Simulation summary

r²SCAN predicts that TiTaGe4 [F222] has a DOS near EF (about ±0.2 eV) of 0.318 states/eV per atom. PET-OMat-S (machine-learned potential) predicts that Ga2AlIn3P6 [P31m] (under biaxial strain of +2% in the (0001) plane) has an energy relative to the unstrained structure of 8.445 meV per atom and a mean biaxial stress (tension positive) of 2.770 GPa. PBE+U predicts that 1T-MnLi2O2 (uniaxial strain ∥ [0001]: +1.5%, transverse dimensions constant) has a highest spin moment of any atom of 4.540 μ_B. GGA-PBEsol gives Zr6AlSiC4 [P-6m2] a DOS near EF (about ±0.4 eV) of 0.290 states/eV per atom. GGA-PBEsol gives TaNbN2 [P-6] (-1.5% biaxial strain in the (0001) plane) a DOS near EF (about ±0.4 eV) of 0.128 states/eV per atom, an energy relative to the unstrained structure of 10.98 meV per atom and a mean biaxial stress (tension positive) of -10.29 GPa. GGA-PBEsol predicts that CsScCl4 [P42/nmc] has a mean atomic volume of 37.0 Å^3/atom. GGA-PBE gives Mo2As2O [R-3m] (+1.5% [0001] uniaxial strain) a DOS near EF (about ±0.2 eV) of 0.758 states/eV per atom. MACE-MPA-0 (machine-learned potential) gives Co3Ru [Pm-3m] (remark: without LO-TO splitting) a top zone-centre optical mode of 185 1/cm. GGA-PBEsol gives ordered AlTa0.5Nb0.5S4 [C2] (under biaxial strain of +1.5% in the (001) plane) an energy relative to the unstrained structure of 1.132 meV per atom and a mean biaxial stress (tension positive) of 0.589 GPa. r²SCAN predicts that S (sulfur) [P3_221] (remark: doubtful: it relaxed to a cell whose proportions differ from the given one's by over 8%; without LO-TO splitting) has a top zone-centre optical mode of 493 1/cm. Experimentally, S (orthorhombic (rhombic), Fddd) has a highest zone-centre phonon of 477 cm⁻¹ (100 K, Raman-active Ag internal mode, Raman scattering). WC gives ordered Mg0.75Hg0.25F2 [C2/m] a mean atomic volume of 12.4 Å^3/atom. GGA-PBE gives GaAs (gallium arsenide) (remark: without LO-TO splitting) a top zone-centre optical mode of 257 1/cm. Measurements on it find a highest zone-centre phonon of 269.1 cm⁻¹ (polycrystal, 295 K, micro-Raman). GGA-PBEsol predicts that WHfO5 [Pmn2_1] (under biaxial strain of +0.5% in the (010) plane) has an energy relative to the unstrained structure of 0.746 meV per atom and a mean biaxial stress (tension positive) of 2.000 GPa. GGA-PBEsol gives GaLiCs2H4F2 [C2/m] (-2% [001] uniaxial strain) (remark: without LO-TO splitting) a top zone-centre optical mode of 1500 1/cm. GGA-PBEsol predicts that Ti4CN3 [C2/m] (under biaxial strain of -2% in the (010) plane) has a calculated VBM–CBM gap of 0.00 eV. GGA-PBEsol gives rhombohedral BTO an a-axis length of 5.649 Å, a c of 6.945 Å, a volumetric mass density of 6.052 g cm⁻³, an average nearest-neighbor distance of 2.058 Å, a shortest bond length from Ba to its first coordination sphere of 2.766 Å and a maximum first-shell Ba–neighbour separation r_max of 2.899 Å. Measurements on BaTiO3 (R3m) find a = 5.654, c = 6.954 Å (diffraction). Measurements on BaTiO3 (tetragonal, P4mm) find a density of 6000 kg/m³. LDA predicts that ZnPbGeS4 [R3m] has a DOS near EF (about ±0.2 eV) of 0.357 states/eV per atom. GGA-PBE predicts that rutile-type tungsten dioxide (remark: without LO-TO splitting) has a top zone-centre optical mode of 700 1/cm. GGA-PBE predicts that LiF (lithium fluoride) has a mean atomic volume of 8.4 Å^3/atom. Measurements on it find a volume of 8.17 Å³/atom (diffraction). PET-MAD-S 1.6 (machine-learned potential) gives VW3 [Cmmm] (-1% biaxial strain in the (001) plane) an energy relative to the unstrained structure of 4.027 meV per atom and a mean biaxial stress (tension positive) of -4.225 GPa. rSCAN predicts that AlN (aluminum nitride) (under biaxial strain of -3% in the (11-20) plane) has an energy relative to the unstrained structure of 24.87 meV per atom and a mean biaxial stress (tension positive) of -12.60 GPa. GW (G0W0 from PBE) gives rock-salt lead selenide a calculated VBM–CBM gap of 0.78 eV. Experimentally, it has a band gap of 0.27 eV (halite). GGA-PBE gives MgCr2O4 (magnesium chromite) [Cmc2_1] (remark: doubtful) a harmonic average of the effective mass of holes over crystal directions of 8.587 m_e. GGA-PBE predicts that ordered In0.4Ga0.6Sb [C2] has a mean atomic volume of 32.5 Å^3/atom. LDA predicts that Ti2Ni2AlP [R3m] has a mean atomic volume of 13.8 Å^3/atom. GGA-PBE predicts that ordered Hf0.25Zr0.25Ti0.5O2 [C222] (+0.8% [001] uniaxial strain) has a calculated smallest direct gap of 2.176 eV. GGA-PBEsol predicts that ordered Hf0.4Zr0.6N [C2/m] (under biaxial strain of +1.2% in the (010) plane) has a maximum first-shell Hf–neighbour separation r_max of 2.269 Å and a strain perpendicular to the (010) plane of -0.859 %. r²SCAN predicts that V4BaCs2O12 [P4/mmm] has a harmonic average of the effective mass of holes over crystal directions of 2.932 m_e. PET-OMAD-S (machine-learned potential) predicts that Sn3Sb2Te6 [C2/m] (+1% biaxial strain in the (010) plane) has a mean atomic volume of 32.2 Å^3/atom. r²SCAN predicts that ordered CdS0.2Te0.8 [R3m] has a volumetric mass density of 5.529 g cm⁻³, an average nearest-neighbor distance of 2.749 Å, an a-axis length of 4.543 Å, a c of 55.68 Å and a mean distance d_avg of the 4 nearest atoms from the Cd site of 2.786 Å. PET-OMAD-S (machine-learned potential) predicts that Zr3Si3N8 [P31c] has a shear modulus (VRH average) of 37.60 GPa, a Young's modulus (Voigt–Reuss–Hill average) of 104.3 GPa, an elastic stiffness coefficient c11 of 207.6 GPa, an elastic stiffness coefficient c12 of 141.1 GPa, an elastic stiffness coefficient c13 of 104.3 GPa and an elastic stiffness coefficient c33 of 272.7 GPa. PET-MAD-S 1.6 (machine-learned potential) gives BaSrMg4Sb4 [P-3m1] an elastic stiffness coefficient c44 of 28.53 GPa.